Simulation summary

Formula, Space group, Case, Method, "c-axis phonon thermal conductivity κ_ph at T = 300 K (Boltzmann transport equation, r²SCAN meta-GGA) [W/m-K]", measured
cubic B4AsP3, "P-43m, no. 215", temperature: 300, r2SCAN, 334.90, -
3R-MoS2, "R3m, no. 160", temperature: 300, r²SCAN+D4, 2.67, "MoS2 (P63/mmc): thermal conductivity = 3.5 W/(m K) (along c, 295 K, picosecond transient thermoreflectance)"
ilmenite-type CaSnO3, -, temperature: 300, r2SCAN, 9.09, "CaSnO3 (Pnma): thermal conductivity = 0.0327 W/(cm K) (318.7 K, specimen density 5.08 g/cm3, 0.57% water absorption)"
rhombohedral HgBe4Te4, "R3m, no. 160", temperature: 300, r2SCAN, 3.98, -
triclinic Cs2Al2OSe3, "P-1, no. 2", temperature: 300, r2SCAN, 0.82, -
orthorhombic BaMg(TeO3)2, "Pnma, no. 62", temperature: 300, r2SCAN, 0.88, -
Ag2MgGeTe4, I-42m, temperature: 300, r2SCAN, 0.84, -
CsAg3Hg2SnAs4Se12, C2, temperature: 300, r²SCAN+rVV10, 0.28, -